First-principles data

| compound | symmetry | case | experiment | functional | remark | net magnetic moment μ [μ_B/atom] |
|---|---|---|---|---|---|---|
| CoPdNi | P3m1 | - | - | DFT (PBE) | - | 0.93 |
| Mn3Ga | P-6m2 | - | Mn3Ga (tetragonal D0_22, I4/mmm): saturation moment per atom 0.25 μB (approximate value) | DFT-LDA | - | 0.25 |
| VNiSi(110) | F-43m | t_film = 5.8 Å | - | WC | - | 0.13 |
| FeCoNi | I4mm | - | Fe0.333Co0.333Ni0.333 (alloy, Fm-3m): saturation moment per atom 1.702 μB (5 K, SQUID magnetometry) | DFT (PBEsol) | - | 1.59 |
| ordered FeSe0.5Te0.5(11-20) | P-6m2 | t_film = 8.0 Å | - | WC | - | 1.52 |
| HfVO4 | - | (010) film, about 13 Å thick ({110} on the underlying tetragonal axes) | - | HSE06 hybrid DFT | - | 0.17 |
| IrCoCdSi | P4mm | - | - | r2SCAN meta-GGA | - | 0.20 |
| CrPS4 | - | 2D sheet | - | r2SCAN meta-GGA | - | 0.50 |
| Mo3FeCo2B3 | Amm2 | - | - | DFT (PBE) | - | 0.22 |
| α-Sr2CrO4 | I4/mmm | (001) surface, 12.5 Å film | - | DFT (PBEsol) | - | 0.28 |
| CoFe(11-20) | P-6m2 | t_film = 7.5 Å | - | DFT (PBEsol) | not the ground state | 2.32 |
| CoF3(10-10) | R-3c | t_film = 7.4 Å | - | DFT (PBE) | not the ground state; doubtful | 1.00 |